First-principles data

formula	symmetry	case	functional	atomic volume [Å³ per atom]	experimental value
Ga1 H1 Sn1 Sr1	P3m1, trigonal	under uniaxial strain of +1.5% in the [0001] direction	r²SCAN	22	unstrained Ga1 H1 Sn1 Sr1 (P3m1): volume 22.59 Å³/atom (diffraction)
rhombohedral GeTe	-	(0001) biaxial strain, ε = -2.4%	PBE	27	unstrained GeTe (Fm-3m): volume 27.16 Å³/atom (diffraction)
Na1 Sb1 Zn1	P4/nmm, tetragonal	-	PBEsol	24	volume 24.61 Å³/atom (diffraction)
hexagonal HfB$_2$	-	under uniaxial strain of -2.4% in the [0001] direction	PBEsol	10	unstrained HfB2 (P6/mmm): volume 9.90 Å³/atom (diffraction)
C1 Si1 Ta1 W1	P3m1, trigonal	-	r²SCAN	13	-
Al2 Nb1	P6/mmm, hexagonal	-	PBEsol	16	-
TaMo2	P-3m1	-	PBEsol	16	-
Ni2 Sc1 Si2	I4/mmm, tetragonal	-	LDA	13	-
NiAs-type MgSe	P63/mmc	-	revTPSS	21	-
CuAgBr2	P4/mmm	-	GFN1-xTB (tight binding)	23	-
Ag1 Pd1 Sn2	P$\bar{3}$m1, trigonal	-	optB86b-vdW	22	-
stishovite (SiO$_2$)	-	-	revPBE+D3(BJ)	8	volume 7.77 Å³/atom (300 K, diffraction)